How well do first-principles methods describe CoMoO3(SeO3)·H2O (P-1)?

Volume. Calculations give 11.31 Å³/atom with r²SCAN+U. Experiment gives 11.26 Å³/atom (293 K, diffraction).